Crystal, Symmetry, Case, Method, Bulk modulus [GPa], experimental value
germanium-I, -, -, PBEsol, 68, bulk modulus 75 GPa (4-coordinated)
orthorhombic ZrCo₂Si₂ (zirconium cobalt silicide), Fmmm, -, PBEsol, 200, -
fcc Ir, Fm-3m, at 8 GPa, PET-OMAD-S (machine-learned potential), 419, Ir (Fm-3m) at ambient pressure: bulk modulus 355 GPa
trigonal TaNbGe (tantalum niobium germanide), P3m1, -, r2SCAN, 163, -